Computed values

| compound | symmetry | case | method | remark | result | experiment |
|---|---|---|---|---|---|---|
| ScCoFeGe2 | I-4m2 | -1.5% biaxial strain in the (001) plane | r²SCAN | - | strain normal to the (001) plane 1.276 % | - |
| CsSrInBr6 | P312, trigonal | - | PBEsol+D3(BJ) | doubtful: it includes the strain energy of another functional's geometry | formation energy -1.7 eV/atom | - |
| CaCu2GeS4 | I222, orthorhombic | - | TASK | doubtful | hole mass (harmonic mean over directions) 0.979 m_e | - |
| BiSeBr | P21/m | - | PET-MAD-S 1.6+D3(BJ) (machine-learned potential) | - | volume 32 Å³/atom | - |
| BaCdPt2O6 | Amm2, orthorhombic | - | HSE06 | - | theoretical band gap 2.3 eV | - |
| NaMg4As3 | R-3m, rhombohedral | - | HSE06 | doubtful: it includes the strain energy of another functional's geometry | formation energy -0.7 eV/atom | - |
| Ti3TaAl2C2 | P3m1, trigonal | on the lattice of Ti3TaIn2C2 | r²SCAN | - | resistivity from phonons at 300 K (in the basal plane) 22.85 μΩ cm; resistivity from phonons at 300 K (along c) 69.62 μΩ cm; electron-phonon coupling constant λ 0.246; electrons' mean free path at 300 K 9.187 nm | - |
| MoSe2 | Pa-3, cubic | - | PBEsol | - | magnetic moment 0.6 μB/atom | - |
| GeTe2 | I4/mmm, tetragonal | on the lattice of SnTe2 | r2SCAN+rVV10 | - | lowest optical phonon at the zone centre (negative if imaginary) -105.7 cm⁻¹ | - |
| Ag2TiCl6 | R-3, rhombohedral | - | PET-MAD-S 1.6 (machine-learned potential) | - | lowest optical phonon at the zone centre (negative if imaginary) 42.92 cm⁻¹ | - |
| AgLi2LaP2 | P-3m1, trigonal | - | SCAN | - | volume 18 Å³/atom | - |
| W4GaC2As | P-6m2, hexagonal | - | LAK | doubtful: it includes the strain energy of another functional's geometry | formation energy 0.2 eV/atom | - |
| Pb3Sn2S2Se3 | R3m, rhombohedral | -1.5% biaxial strain in the (11-20) plane | SevenNet-0 (machine-learned potential) | - | energy relative to the unstrained cell 2.635 meV/atom; mean in-plane stress, positive in tension -1.151 GPa | - |
| H4PbNCl3 | R3 | - | r²SCAN | - | static dielectric constant 16 | - |
| MgAl2O4 | Cmcm, orthorhombic | - | TM | - | volume 9 Å³/atom | MgAl2O4 (Fd-3m): volume 9.45 Å³/atom (diffraction) |
| ZrNbAl4 | F-43m | - | PET-MAD-S 1.6 (machine-learned potential) | - | longitudinal speed of sound in a polycrystal 7.300 km/s; transverse speed of sound in a polycrystal 4.549 km/s; elastic Debye temperature 586.4 K | - |